DFT results

We ran HSE06 hybrid DFT on Rb2KAs2 (space group C2/c) and found that its largest absolute integrated magnetization in any As atomic sphere is 0.16 μ_B. We ran HSE06 hybrid DFT on Ce2Ac3UN6 (space group C2/m) and found that its largest absolute integrated magnetization in any U atomic sphere is 0.95 μ_B and its largest absolute integrated magnetization in any Ce atomic sphere is 0.89 μ_B. When CaFeTeO6 (space group P-31c) is calculated with HSE06 hybrid DFT, the largest absolute integrated magnetization in any Fe atomic sphere is 3.37 μ_B and the largest absolute integrated magnetization in any O atomic sphere is 0.11 μ_B. When O7S3Si2Yb4 (space group I4_1/amd) is calculated with HSE06 hybrid DFT, the largest absolute integrated magnetization in any Yb atomic sphere is 0.99 μ_B. We ran HSE06 hybrid DFT on monoclinic Co2Na2O6Te and found that its largest absolute integrated magnetization in any Co atomic sphere is 2.62 μ_B. As measured, it has an ordered moment of 1.83 μB (for Co, 1.6 K, neutron powder diffraction). When MgV2O2(PO4)2 (space group P1) is calculated with HSE06 hybrid DFT, the largest absolute integrated magnetization in any V atomic sphere is 0.75 μ_B. When Cl8HgMn3 (space group R-3m) is calculated with HSE06 hybrid DFT, the largest absolute integrated magnetization in any Mn atomic sphere is 4.51 μ_B. When FeO6TaZn2 (space group P2_1/m) is calculated with HSE06 hybrid DFT, the largest absolute integrated magnetization in any Fe atomic sphere is 4.07 μ_B.